First-principles data

Ca<sub>3</sub>P [Pnma] / r2SCAN+rVV10 / local magnetic moment on P: 0.06 Bohr magnetons
In<sub>3</sub>VCl<sub>6</sub> [P2<sub>1</sub>/c] / r2SCAN+U+rVV10 / local magnetic moment on V: 1.78 Bohr magnetons
Sr<sub>3</sub>Pa<sub>2</sub>PuP<sub>6</sub> [C2/m] / r2SCAN+rVV10 / local magnetic moment on Pa: 0.18 Bohr magnetons / local magnetic moment on Pu: 4.75 Bohr magnetons
Ba2CuMo2F14 [C2/c] / r2SCAN+U / local magnetic moment on Cu: -0.73 Bohr magnetons / local magnetic moment on Mo: 1.05 Bohr magnetons
Ca<sub>2</sub>PbOsO<sub>6</sub> [R3] / r²SCAN / local magnetic moment on Os: 0.91 Bohr magnetons
LiCm<sub>2</sub>OsO<sub>6</sub> [P2<sub>1</sub>/c] / r²SCAN / local magnetic moment on Cm: 6.33 Bohr magnetons / local magnetic moment on Os: -1.31 Bohr magnetons
Na2IrH2F8 [C2/m] / r²SCAN / local magnetic moment on Ir: 0.51 Bohr magnetons
Rb<sub>2</sub>KCrI<sub>6</sub> [R-3] / r2SCAN+U+rVV10 / local magnetic moment on Cr: 3.19 Bohr magnetons / local magnetic moment on I: -0.05 Bohr magnetons
RbCeCuCl6 [P-1] / r2SCAN+rVV10 / local magnetic moment on Ce: 0.70 Bohr magnetons / local magnetic moment on Cu: -0.46 Bohr magnetons
La<sub>2</sub>NiPuO<sub>8</sub> [P-1] / r2SCAN+U / local magnetic moment on Ni: 0.89 Bohr magnetons / local magnetic moment on Pu: 1.03 Bohr magnetons
La<sub>3</sub>Pd<sub>6</sub>Al<sub>2</sub> [Im-3m] / r²SCAN / local magnetic moment on La: 0.09 Bohr magnetons / local magnetic moment on Pd: 0.04 Bohr magnetons / local magnetic moment on Al: 0.05 Bohr magnetons
Ca<sub>2</sub>MnF<sub>6</sub> [P4<sub>2</sub>/mnm] / r2SCAN+U / local magnetic moment on Mn: 4.29 Bohr magnetons
CoPt<sub>3</sub> [P6<sub>3</sub>/mmc] / r²SCAN / local magnetic moment on Co: 2.30 Bohr magnetons / local magnetic moment on Pt: 0.36 Bohr magnetons [measured: CoPt3 (Pm-3m): ordered moment 1.64 μB (for Co, polarized neutron diffraction), ordered moment 0.26 μB (for Pt, polarized neutron diffraction)]
Na4CeY3S8 [R-3m] / r²SCAN / local magnetic moment on Ce: 0.99 Bohr magnetons
K<sub>3</sub>Yb(PO<sub>4</sub>)<sub>2</sub> [C2/m] / r²SCAN / local magnetic moment on Yb: 0.93 Bohr magnetons
Mn2Co21B6 [Fm-3m] / r²SCAN / local magnetic moment on Mn: 3.46 Bohr magnetons / local magnetic moment on B: -0.13 Bohr magnetons
Rb2Mn(HPO4)(H2PO4)F2 [P21] / r2SCAN+U / local magnetic moment on Mn: 3.28 Bohr magnetons
Sr2NiAsO6 [Fm-3m] / r2SCAN+U / local magnetic moment on Ni: 1.76 Bohr magnetons / local magnetic moment on O: 0.18 Bohr magnetons
PuNi<sub>4</sub>Au [F-43m] / r²SCAN / local magnetic moment on Pu: 4.43 Bohr magnetons / local magnetic moment on Ni: -0.45 Bohr magnetons
Ce6Os2Pb [C2/m] / r²SCAN / local magnetic moment on Os: -0.12 Bohr magnetons / local magnetic moment on Pb: -0.05 Bohr magnetons
PbAl<sub>3</sub>(BO<sub>3</sub>)<sub>4</sub> [R32] / r²SCAN / local magnetic moment on Pb: 0.13 Bohr magnetons
MgFe<sub>5</sub>Rh<sub>6</sub> [Immm] / r²SCAN / local magnetic moment on Mg: -0.05 Bohr magnetons
Mn<sub>2</sub>IrO<sub>6</sub> [Pnnm] / r2SCAN+U / local magnetic moment on Mn: 2.91 Bohr magnetons / local magnetic moment on Ir: -0.56 Bohr magnetons
Ni<sub>3</sub>Ga [Pm-3m] / r²SCAN / local magnetic moment on Ni: 0.38 Bohr magnetons